Cd2PbSeS2 (Cm)
functional: r2SCAN
average high-frequency dielectric constant: 6.158
n_avg (long-wavelength limit, mean over directions): 2.482

Sr3BiBr3 (strontium bismuth bromide) (Pm-3m)
functional: PBEsol
E_form: -1.80 eV per atom

Hg2AlBiO6 (mercury aluminum bismuth oxide) (R3), cell parameters taken from Cd2AlBiO6
functional: r2SCAN
lowest q = 0 optical phonon frequency ν_opt (minus sign if imaginary): 66.94 cm^-1

Mo-Al-Cu compound Mo3Al2Cu3 (P-4m2)
functional: PBEsol
atomic volume: 13.7 Å3/atom

Si3GeSn2 (I-4m2)
functional: r2SCAN
lowest q = 0 optical phonon frequency ν_opt (minus sign if imaginary): 69.18 cm^-1

Ba4SrTe5 (barium strontium telluride) (R-3m)
functional: rev-vdW-DF2
remark: without LO-TO splitting
highest Γ-point phonon frequency: 146 cm^-1

Si2CSn (Fmm2), (001)-plane biaxial strain: +2.4%
functional: mBJ
theoretical band-gap energy: 0.39 eV

CaScRh2 (P4/mmm)
functional: HSE03+SOC
theoretical band-gap energy: 0.00 eV

Ag-In-Sn compound AgInSn2 (P4/mmm)
functional: PET-OMat-S (machine-learned potential)
atomic volume: 24.9 Å3/atom

CV2 (P-3m1), +2.4% axial strain in the [11-20] direction
functional: HSE06
atomic volume: 10.5 Å3/atom
expt.: unstrained CV2 (Pbcn): volume 10.99 Å³/atom (diffraction)

Zr2VGa3 (R-3m)
functional: PET-OMat-S (machine-learned potential)
atomic volume: 17.3 Å3/atom

AgAl7 (P-1)
functional: PBEsol
density of states within about 0.2 eV of the Fermi energy: 0.348 states/eV per atom

Ga4PAsSb2 (Pmm2), +1.5% [010] uniaxial strain, lateral dimensions fixed
functional: PBEsol
remark: without LO-TO splitting
highest Γ-point phonon frequency: 314 cm^-1

ZnCd3Se3Te (Pm), (010)-plane biaxial strain: -2.4%
functional: LDA
theoretical lowest direct bandgap: 0.450 eV

Zr-W-Ta compound Zr2WTa3 (R-3m)
functional: PBEsol
in-plane ρλ product: 8.348 10⁻¹⁶ Ω m²
ρλ along the c-axis: 8.336 10⁻¹⁶ Ω m²
Poisson's ratio ν_H in the Hill approximation: 0.377
longitudinal sound speed in the polycrystalline material: 4.285 km s⁻¹
polycrystalline transverse sound velocity: 1.907 km s⁻¹
Debye characteristic temperature from elastic data: 238.9 K

SnMg2SiN4 (I-42m)
functional: LDA
directional harmonic mean hole mass ⟨1/m_h*⟩⁻¹: 1.358 mₑ

InPbSb (indium lead antimonide) (P3m1)
functional: AM05
theoretical band-gap energy: 0.00 eV

CaBaB2O5 (C2)
functional: SCAN+rVV10
remark: doubtful
directional harmonic mean hole mass ⟨1/m_h*⟩⁻¹: 3.015 mₑ

HfSSe (C2/m), cell parameters taken from PtSSe
functional: optPBE-vdW
lowest q = 0 optical phonon frequency ν_opt (minus sign if imaginary): 52.84 cm^-1

CuLaGe2Si (I4mm)
functional: MACE-MPA-0 (machine-learned potential)
E_form: -0.45 eV per atom

Ti-Pd-Rh-Ga compound TiPdRhGa (I-4m2)
functional: r2SCAN
E_form: -0.82 eV per atom

Ni-Cu-Al compound NiCu3Al2 (P-3m1)
functional: r2SCAN
lowest q = 0 optical phonon frequency ν_opt (minus sign if imaginary): 73.68 cm^-1

Nb-Au-Al compound NbAuAl (I4mm)
functional: HSE06
remark: doubtful: it includes the strain energy of another functional's geometry
energy relative to the P63/mmc phase: -19.08 meV atom⁻¹

TaMoN (tantalum molybdenum nitride) (P4/nmm)
functional: r2SCAN+SOC
theoretical band-gap energy: 0.00 eV

AgCuCdSnSe3S (P1)
functional: PET-OMat-S (machine-learned potential)
atomic volume: 26.1 Å3/atom

Pt-Au compound PtAu2 (C2/m), +2.4% axial strain in the [100] direction
functional: PBEsol
lowest q = 0 optical phonon frequency ν_opt (minus sign if imaginary): 77.51 cm^-1

WSiC2 (Pmn21)
functional: HSE06
remark: doubtful: it includes the strain energy of another functional's geometry
E_form: 0.39 eV per atom

Ag-Cu-Ga compound AgCuGa2 (I-4m2)
functional: PBEsol
E_form: 0.01 eV per atom

VCrBa2SO5 (I4mm), cell parameters taken from Ba2CrNbSO5
functional: PBEsol
magnetic moment per atom: 0.30 Bohr magnetons per atom

Ga3Al2As5 (gallium aluminum arsenide) (I-4m2)
functional: HSE06
theoretical lowest direct bandgap: 1.831 eV
expt.: Al0.40Ga0.60As (alloy, F-43m): band gap 1.92 eV (film, 296 K, band-edge photoluminescence peak energy, composition by AES)

CaPdAlGe (R3m)
functional: PET-MAD-S 1.6 (machine-learned potential)
c44: 28.42 GPa
Poisson's ratio ν_H in the Hill approximation: 0.293
longitudinal sound speed in the polycrystalline material: 4.822 km s⁻¹
polycrystalline transverse sound velocity: 2.610 km s⁻¹
Debye characteristic temperature from elastic data: 315.5 K

Na3SeF (Pm-3m)
functional: PBEsol
lowest q = 0 optical phonon frequency ν_opt (minus sign if imaginary): 99.74 cm^-1